ScPd3 (space group Pm-3m), same cell size and shape as YPd3; WC; N(E) within ~0.2 eV of EF: 0.747 states/eV per atom; Fermi-surface average of vF: 3.430 10⁵ m/s
MoZrTiN3 (space group I4mm); DFT (LDA); N(E) within ~0.2 eV of EF: 0.498 states/eV per atom
TaMo3 (space group P4/mmm), same cell size and shape as WMo3; DFT-PBE (remark: doubtful); N(E) within ~0.2 eV of EF: 0.518 states/eV per atom
fcc Ir, uniaxially strained by +3.6% along [001]; DFT-r2SCAN; N(E) within ~0.2 eV of EF: 0.909 states/eV per atom; Fermi-surface average of vF: 7.990 10⁵ m/s; unscreened plasma energy averaged over polarisation directions: 10.56 eV; ωp (basal plane): 10.47 eV; unscreened plasma frequency along c: 10.74 eV; ρ0λ averaged over transport directions: 3.782 10⁻¹⁶ Ω m² [experimental value: Ir (Fm-3m): product of resistivity and mean free path = 3.8 10⁻¹⁶ Ω m² (film, 295 K, by Fuchs' model, Fuchs-Sondheimer fit of resistivity against thickness)]
TiCu (space group Pmma); DFT (LDA); N(E) within ~0.2 eV of EF: 1.100 states/eV per atom; Fermi-surface average of vF: 2.865 10⁵ m/s; maximum spin magnetic moment on a single atom: 0.000 μ_B
B2 RuGa (space group Pm-3m), at 6 GPa; DFT-r2SCAN; N(E) within ~0.2 eV of EF: 0.822 states/eV per atom; Fermi-surface average of vF: 5.100 10⁵ m/s
VNbCN (space group P3m1); DFT-r2SCAN; N(E) within ~0.2 eV of EF: 0.502 states/eV per atom; Fermi-surface average of vF: 3.557 10⁵ m/s
hexagonal MoP, uniaxially strained by -0.8% along [0001]; DFT-PBEsol; N(E) within ~0.2 eV of EF: 0.392 states/eV per atom; Fermi-surface average of vF: 6.202 10⁵ m/s; unscreened plasma energy averaged over polarisation directions: 5.561 eV; ωp (basal plane): 5.289 eV; unscreened plasma frequency along c: 6.069 eV; ρ0λ averaged over transport directions: 10.90 10⁻¹⁶ Ω m²
A15 Nb3Os (space group Pm-3n); DFT-PBE; N(E) within ~0.2 eV of EF: 0.671 states/eV per atom
α-Ta2C (space group P-3m1); DFT-r2SCAN; N(E) within ~0.2 eV of EF: 0.220 states/eV per atom; Fermi-surface average of vF: 5.001 10⁵ m/s; unscreened plasma energy averaged over polarisation directions: 3.810 eV; ωp (basal plane): 3.664 eV; unscreened plasma frequency along c: 4.086 eV; ρ0λ averaged over transport directions: 22.39 10⁻¹⁶ Ω m²
MoTiC2 (space group R-3m), same cell size and shape as MoVC2; DFT (LDA); N(E) within ~0.2 eV of EF: 0.321 states/eV per atom; Fermi-surface average of vF: 5.504 10⁵ m/s
Ti3CN2 (space group I4/mmm); optB88-vdW; N(E) within ~0.2 eV of EF: 0.352 states/eV per atom
Ta2VN3 (space group P-6m2); DFT (LDA); N(E) within ~0.2 eV of EF: 0.091 states/eV per atom
AuCu3-type ScIn3 (space group Pm-3m); LDA (VWN); N(E) within ~0.2 eV of EF: 0.478 states/eV per atom
TaVN (space group P3m1), same cell size and shape as TaNbN; AM05; N(E) within ~0.2 eV of EF: 0.502 states/eV per atom; Fermi-surface average of vF: 4.315 10⁵ m/s
VNbC (space group P3m1), on the lattice of TaNbC; DFT (LDA); N(E) within ~0.2 eV of EF: 0.711 states/eV per atom